Calculated properties

PBE+D3(BJ) run on As2Se3 [P21/c] finished: lattice constant a = 4.059 Å, lattice constant b = 9.678 Å, lattice constant c = 12.81 Å, density = 5.365 g/cm³, mean distance to the nearest neighbour = 2.441 Å, β of the conventional cell = 107.9 °; vs measured: a = 4.3, b = 9.94, c = 12.906 Å (X-ray diffraction, on the paper's own axes), density 4.85 g/cm³ (monoclinic, single crystal, 293 K)